Simulation summary

When a neutral Pt vacancy (VPt) in vacancy-ordered double perovskite Rb₂PtCl₆ (36-atom cell, chemical potentials of the pure elements) is calculated with SevenNet-0 (machine-learned potential), the formation enthalpy is 5.12 eV.

We ran GGA-PBEsol on a neutral Al vacancy (VAl) (next to 3 P and 1 Sb) in rhombohedral Al₂PSb in R3m (28-atom cell, chemical potentials of the pure elements) and found that its formation enthalpy is 2.97 eV.

We ran GGA-PBE on the neutral F self-interstitial (Fᵢ) in trigonal K₂TiF₆ in P-3 (27-atom host supercell) and found that its displacement d_max of the most displaced host atom is 0.680 Å.

We ran WC on Li replacing Mg (LiMg) in a sheet of MgH₂O₂ (1 in every 7 substituted) and found that its total magnetic moment per cell is 1 μB and its maximum site-projected spin moment is 0.066 μB.

When monoclinic In₂Ga₂AlPAs₄ in Cm is calculated with vdW-DF, the calculated band-gap energy is 0.53 eV.

Experimentally, SnS2 (P-3m1) has a smallest direct gap of 2.88 eV (optical measurement). We ran LDA (VWN) on 4H-SnS₂ and found that its calculated minimum direct band gap is 1.233 eV.

We ran r2SCAN meta-GGA on hexagonal SrGa₂ in P6/mmm and found that its electronic density of states near the Fermi level (within about 0.4 eV) is 0.378 states/eV per atom.

When a sheet of WSSe is calculated with GGA-PBEsol (remark: doubtful), the IP is 5.11 eV.

We ran PBE0@PBE on the (010) surface of monoclinic InGaAl₂N₄ in Cm (film thickness 4.8 Å) and found that its IP is 6.48 eV.

When the (001) surface of rock-salt NbC in Fm-3m (film thickness 4.5 Å) is calculated with GGA-PBE, the avg. NN distance r_NN is 2.139 Å, the film thickness (nucleus to nucleus) is 2.251 Å and the shortest interatomic distance is 2.139 Å.

When the (010) surface of monoclinic LuTaO₄ in Pc (film thickness 10.2 Å) is calculated with GGA-PBE (remark: doubtful), the film thickness (nucleus to nucleus) is 10.03 Å.

We ran PET-MAD-S 1.6 (machine-learned potential) on KRbAgAlF6 in F-43m and found that its enthalpy of formation is -3.08 eV atom⁻¹.

When trigonal In₂GaAlN₄ in P3m1 is calculated with PBE0@PBE, the calculated minimum direct band gap is 2.219 eV.

When Br replacing Te (BrTe) (next to 3 Ag and 1 As) in orthorhombic AgCuAs₂Te₂ in Pmn2₁ (1 in every 8 substituted) is calculated with GGA-PBE, the a-axis length is 4.228 Å, the cell length b is 12.99 Å, the c-axis lattice parameter is 6.058 Å, the ⟨d_NN⟩ (dopant site, 4-fold coordination) is 2.838 Å and the per-atom volume change ΔV/V_0 is 0.243 %.

We ran GGA-PBEsol on the (110) surface of tetragonal MgCu in P4mm (film thickness 8.8 Å) and found that its E_surf is 1.06 J/m².

When the (100) surface of orthorhombic Ga₄AlP₅ in Imm2 (film thickness 3.9 Å) is calculated with HSE06@PBE, the IP is 6.18 eV.